{"formula": "CsFe₂As₂", "sg": "I4/mmm, No. 139", "case": "(101) surface, d_slab = 7.2 Å", "xc": "DFT-PBEsol", "work function φ [eV]": 3.59, "experiment": "CsFe2As2 (122-type iron arsenide, I4/mmm): work function = 1.3 eV ((001) face, photoemission spectroscopy)"}
{"formula": "In5P2As3", "sg": "R3m", "case": "(11-20) surface, 6.5 Å film", "xc": "DFT-PBE", "average nearest-neighbor distance [Å]": 2.605, "geometric slab thickness excluding atomic radii [Å]": 4.907, "min. internuclear distance [Å]": 2.543}
{"formula": "ordered W₀.₅Mo₀.₅Se₁.₅S₀.₅", "case": "two-dimensional structure", "xc": "r²SCAN+rVV10", "remark": "doubtful", "E_vac − E_VBM [eV]": 5.40}
{"formula": "ordered Mg₀.₅Zn₀.₅GeO₃", "sg": "R3, No. 146", "case": "neutral Mg-on-Ge antisite (site 2 of 2), 40-atom simulation cell, with respect to the elemental phases", "xc": "DFT-PBE", "defect formation enthalpy ΔH_f [eV]": 2.00}
{"formula": "MnBi₂Te₄", "case": "neutral Te vacancy defect (next to 3 Bi) in a sheet, 28-atom simulation cell", "xc": "DFT-r2SCAN", "remark": "doubtful", "E_vac − E_CBM [eV]": 4.30}
{"formula": "ordered Sb₂S₁.₅Te₁.₅", "case": "neutral Sb vacancy defect (next to 4 S and 2 Te) in a sheet, 20-atom simulation cell", "xc": "DFT-PBE", "geometric thickness (center to center of the outermost atoms) [Å]": 7.060, "average outward breathing displacement of the defect's nearest neighbours [Å]": 0.045, "maximum atomic displacement in the host lattice [Å]": 0.689}
{"formula": "GaB2N3", "sg": "Imm2", "case": "S substituting for N (3-fold site), 1 in 15", "xc": "DFT-r2SCAN", "lattice parameter a [Å]": 2.771, "length of lattice vector b [Å]": 8.350, "lattice parameter c [Å]": 4.067, "⟨d⟩ from the doped site to its 3 NNs [Å]": 1.938, "relative variation of the volume per atom [%]": 5.101}
{"formula": "Al6N3AsP2", "sg": "P31m", "xc": "PET-OMAD-S (machine-learned potential)", "speed of sound (longitudinal, polycrystalline) [km s⁻¹]": 7.494, "transverse elastic wave velocity in the polycrystal [km s⁻¹]": 3.862, "Debye temperature (elastic) [K]": 518.8}
{"formula": "Si₂CGe", "sg": "R3m, No. 160", "case": "(112̄0) surface, d_slab = 5.0 Å", "xc": "DFT (LDA)", "remark": "doubtful: it includes the strain energy of another functional's geometry", "specific surface energy [J m-2]": 1.00}
{"formula": "WVSe₂Te₂", "sg": "P6̄m2, No. 187", "case": "substitutional Sb on the Te site, sublattice concentration 1/8", "xc": "MACE-MPA-0 (machine-learned potential)", "remark": "doubtful: it includes the strain energy of another functional's geometry", "energy of substitution [eV]": 0.58}
{"formula": "ordered Sc₀.₅Ga₀.₅N", "sg": "P3m1, No. 156", "xc": "DFT-HSE06", "calculated band gap E_g [eV]": 3.48}
{"formula": "ordered ZnS₀.₅Te₀.₅", "sg": "R3m, No. 160", "xc": "PET-MAD-S 1.6 (machine-learned potential)", "E_form [eV/atom]": -0.73}
{"formula": "ordered Hf₀.₇₅Ti₀.₂₅Se₂", "case": "two-dimensional structure", "xc": "DFT-PBE", "E_vac − E_VBM [eV]": 5.43}
{"formula": "Si", "sg": "Ia-3", "case": "(110) surface, 9.4 Å film, hydrogen-capped", "xc": "RPBE", "calculated E_g (direct) [eV]": 0.549, "experiment": "bulk Si (BC8, Ia-3): band gap = 0.03 eV (direct)"}
{"formula": "TiGeO₄", "sg": "Pmn2₁, No. 31", "case": "(100) surface, d_slab = 5.8 Å", "xc": "HSEsol", "E_vac − E_CBM [eV]": 4.58}
{"formula": "BaCd₂SbBi", "sg": "P3m1, No. 156", "xc": "SevenNet-l3i5 (machine-learned potential)", "E_form [eV/atom]": -0.50}
{"formula": "ordered Ge₀.₂₅Si₀.₇₅", "sg": "Fmm2, No. 42", "case": "(100) surface, H-terminated 5.8 Å slab", "xc": "DFT (LDA)", "surface energy referenced to the bulk and molecular H₂ [J m-2]": 0.061}
{"formula": "Hf₅TiC₆", "sg": "C2/m, No. 12", "case": "(100) surface, d_slab = 9.7 Å", "xc": "DFT-PBEsol", "average nearest-neighbor distance [Å]": 2.190, "geometric slab thickness excluding atomic radii [Å]": 7.997, "min. internuclear distance [Å]": 2.127}
{"formula": "HfZrSeS₃O₂", "case": "two-dimensional structure", "xc": "SevenNet-0 (machine-learned potential)", "E_form [eV/atom]": -1.44}
{"formula": "YSc₃In₄Al₄N₁₂", "sg": "P3m1, No. 156", "xc": "PBE0+D3(BJ)", "calculated band gap E_g [eV]": 3.56}
{"formula": "Fe₃PtPdNi", "sg": "Pm, No. 6", "xc": "DFT-PBEsol", "lattice parameter a [Å]": 3.700, "length of lattice vector b [Å]": 3.686, "lattice parameter c [Å]": 5.802, "ρ_calc [g/cc]": 11.68, "average nearest-neighbor distance [Å]": 2.557, "mean bond length at the Pt site for 12-fold coordination [Å]": 2.620}
{"formula": "L10 NiCu", "sg": "P4/mmm", "case": "(110) surface, 3.5 Å film", "xc": "DFT (LDA)", "remark": "doubtful: it includes the strain energy of another functional's geometry", "specific surface energy [J m-2]": 2.50}
{"formula": "YCdInO₄", "sg": "R3m, No. 160", "case": "neutral In vacancy defect, 28-atom simulation cell", "xc": "DFT-PBE", "calculated widest DOS gap near the Fermi level E_F [eV]": 1.511, "calculated energy separation between the highest filled and lowest empty states [eV]": 0.000}
{"formula": "Pd₂Au₃Ag", "sg": "C2/m, No. 12", "case": "(100) surface, d_slab = 6.9 Å", "xc": "EAM (force field)", "specific surface energy [J m-2]": 1.10}
{"formula": "TiSiO4", "sg": "I41md", "case": "(110) surface, 4.4 Å film", "xc": "RPBE", "remark": "doubtful: it includes the strain energy of another functional's geometry", "specific surface energy [J m-2]": 0.23}
{"formula": "Fe₃Co₂Ni", "sg": "P4/mmm, No. 123", "xc": "EAM (force field)", "bulk modulus [GPa]": 166}
{"formula": "chalcopyrite lithium gallium selenide", "case": "(110) surface, d_slab = 6.2 Å", "xc": "DFT-r2SCAN", "average nearest-neighbor distance [Å]": 2.376, "geometric slab thickness excluding atomic radii [Å]": 4.688, "min. internuclear distance [Å]": 2.254}
{"formula": "cubic magnesium stannide", "case": "(111) surface, d_slab = 15.6 Å", "xc": "optB88-vdW", "E_vac − E_CBM [eV]": 2.89}
{"formula": "MgSnSSe", "sg": "R3m, No. 160", "xc": "DFT-PBE", "remark": "doubtful: it includes the strain energy of another functional's geometry", "E_form [eV/atom]": -0.80}
{"formula": "TaIrSi", "sg": "Pnma", "case": "Ga substituting for Si, 12.5% Ga", "xc": "DFT-r2SCAN", "lattice parameter a [Å]": 6.409, "length of lattice vector b [Å]": 3.802, "lattice parameter c [Å]": 7.298, "⟨d⟩ from the doped site to its 9 NNs [Å]": 2.617, "relative variation of the volume per atom [%]": 0.667}
{"formula": "fluorite cadmium fluoride", "case": "(110) surface, d_slab = 3.9 Å", "xc": "DFT-PBE", "E_vac − E_CBM [eV]": 4.70, "experiment": "CdF2 (fluorite, Fm-3m): electron affinity = 4 eV (single crystal, photoemission yield)"}
{"formula": "ordered Sr₀.₂₅Ca₀.₇₅O", "sg": "R3̄m, No. 166", "xc": "DFT-PBEsol", "remark": "without LO-TO splitting", "top zone-centre optical mode [cm⁻¹]": 514}